## InLiTe$_{2}$ in P$\bar{3}$m1, #164, +1.5% strain applied along the [11$\bar{2}$0] axis
LDA results
average volume per atom: 25.3 Å³ per atom

## ZnP2 in I4122
r2SCAN results
average volume per atom: 18.5 Å³ per atom
measured: ZnP2 (P43212): volume = 19.82 Å³/atom (diffraction)

## TiP$_{2}$O$_{6}$F$_{2}$ in P$\bar{3}$m1, #164, biaxial ε$_{∥}$ = -0.75%, (0001) plane
r2SCAN+D3(BJ) results
average volume per atom: 12.6 Å³ per atom

## Nb$_{3}$Ti in P4/nmm, #129
LDA results
average volume per atom: 16.7 Å³ per atom

## Ti$_{4}$CSb$_{2}$P in P$\bar{3}$m1, #164
OFR2 results
average volume per atom: 16.2 Å³ per atom

## Co2Zn2Ge in P-3m1
SCAN results
average volume per atom: 13.0 Å³ per atom

## Pt$_{3}$S$_{2}$O$_{2}$Te$_{2}$ in Cm, #8
HSE06 results
remark: doubtful: it relaxed to a cell whose proportions differ from the given one's by over 8%
average volume per atom: 18.5 Å³ per atom

## Al$_{2}$P in C2/m, #12
HSE06 results
average volume per atom: 16.8 Å³ per atom

## Ti6Al3C2N in Cm, +2.4% biaxial strain in the (010) plane
MACE-MPA-0 (machine-learned potential) results
average volume per atom: 14.1 Å³ per atom

## GaCuMg$_{4}$ in I422, #97, biaxial ε$_{∥}$ = +1.5%, (100) plane
HSE03 results
average volume per atom: 19.6 Å³ per atom

## Cs$_{3}$AsS$_{3}$ in R3m, #160
PET-MAD-S 1.6+D3(BJ) (machine-learned potential) results
average volume per atom: 34.2 Å³ per atom

## SnCdPb$_{2}$Te$_{4}$ in P4mm, #99
r2SCAN+SOC results
average volume per atom: 32.6 Å³ per atom